## CdZnHg2STe3 (#38)
DFT-HSE06 results
theoretical band gap E_g: 0.67 eV

## Ba2Mg2As2O (#139)
r²SCAN0 results
theoretical band gap E_g: 1.83 eV

## MoPt (#51)
DFT-HSE06 results
theoretical band gap E_g: 0.00 eV

## Y2LaSi6 (#191), using the Ca2LaSi6 cell parameters
OFR2 results
theoretical band gap E_g: 0.00 eV

## Sn2SiS2Se4 (#156), under 1 GPa pressure
MS2 results
theoretical band gap E_g: 0.49 eV

## In2AlBN4 (I-4), +1% uniaxial strain along [110]
DFT-HSE06 results
theoretical band gap E_g: 2.51 eV

## ilmenite-type lithium niobate (#148)
QSGW results
theoretical band gap E_g: 6.99 eV
experiment: LiNbO3 (ferroelectric, R3c): optical gap 3.78 eV (direct, optical absorption)

## Li2TaNbO6 (#44)
HISS results
theoretical band gap E_g: 4.94 eV

## ErAl2 (P6/mmm)
DFT-r2SCAN results
theoretical band gap E_g: 0.00 eV

## α-SnS (Pnma), at 2 GPa
HSEsol results
theoretical band gap E_g: 1.02 eV
experiment: SnS (Pnma) at ambient pressure: band gap 1.01 eV (powder, diffuse reflectance spectroscopy)

## cadmium gallium telluride (CdGa2Te4) (#111)
DFT-HSE06 results
theoretical band gap E_g: 1.36 eV

## Ga4PAs2Sb (P-4m2)
r²SCAN0 results
theoretical band gap E_g: 1.96 eV

## full-Heusler CrCo2Al, +1% (001) biaxial strain
DFT-PBEsol results
theoretical band gap E_g: 0.00 eV
experiment: unstrained CrCo2Al (L2_1, Fm-3m): band gap 0 eV (metallic, no gap)

## Ag2GeTeO6 (#146)
DFT-HSE06 results
theoretical band gap E_g: 2.09 eV

## Cs2SrPb2Se2S2 (#12)
DD-PBE0 results
theoretical band gap E_g: 2.42 eV

## Ag2GeS3 (Cc), +1% biaxial strain in the (010) plane
DFT-r2SCAN results
theoretical band gap E_g: 0.83 eV
experiment: unstrained Ag2GeS3 (Cmc21): band gap 2.04 eV (powder, UV-vis diffuse reflectance)